Calculated properties

A sheet of W2Te3S (+1.5% biaxial strain in its plane) was studied in HSE06, where its computed direct gap E_g,dir equals 1.629 eV.
Within PBE, cubic Mo2Co (Fm-3m, no. 225) (at 10 GPa) is found to have a near-Fermi-level density of states (DOS, window half-width ≈ 0.2 eV) of 1.275 states/eV per atom and an average Fermi velocity of 3.365 10⁵ m/s.
Within PET-OMat-S (machine-learned potential), rhombohedral RuMn3S8 (R-3, no. 148) is found to have a B_0 of 214 GPa.
orthorhombic Ag3In5Sn3Sb (Amm2, no. 38) was studied in PBE, where its near-Fermi-level density of states (DOS, window half-width ≈ 0.4 eV) equals 0.432 states/eV per atom.
S (P3221) (-3% uniaxial strain along [1-100]) was studied in PET-MAD-S 1.6+D3(BJ) (machine-learned potential), where its volume equals 24.8 Å³/atom. Measurements on unstrained S (Fddd) find a volume of 25.76 Å³/atom (298 K, diffraction).
cubic barium titanate (Pm-3m, no. 221) was studied in HSE06, where its computed direct gap E_g,dir equals 3.159 eV. In experiments on BaTiO3 (Pm-3m), the band gap is 3.41 eV (thermal gap from high-temperature equilibrium conductivity (above 600 C), conductivity minimum vs PO2).
Within r²SCAN+rVV10, monoclinic ordered WSe0.25S1.75 (Cm, no. 8) (-1% biaxial strain in the (100) plane) is found to have a computed direct gap E_g,dir of 1.614 eV.
Within LDA, orthorhombic WRe3O12 (Pmm2, no. 25) (+1.6% uniaxial strain along [100], other dimensions held) (remark: doubtful) is found to have a near-Fermi-level density of states (DOS, window half-width ≈ 0.4 eV) of 0.357 states/eV per atom.
tetragonal La2Sb (I4/mmm, no. 139) (-1% biaxial strain in the (001) plane) was studied in PET-OMat-S (machine-learned potential), where its volume equals 32.5 Å³/atom. In experiments on unstrained La2Sb (I4/mmm), the volume is 32.32 Å³/atom (diffraction).
cubic LaH2 (lanthanum dihydride) (Fm-3m, no. 225) (on the lattice of LuH2) was studied in TPSS, where its near-Fermi-level density of states (DOS, window half-width ≈ 0.2 eV) equals 0.193 states/eV per atom and its average Fermi velocity equals 8.242 10⁵ m/s.
Within PBE, ScGaAl2N4 (Pm) (-0.8% biaxial strain in the (001) plane) is found to have an average electron effective mass of 0.31 m_0.
orthorhombic MgZn2O3 (Imm2, no. 44) (-2.4% uniaxial strain along [001]) was studied in PBEsol, where its total (electronic + ionic) dielectric constant equals 8.1.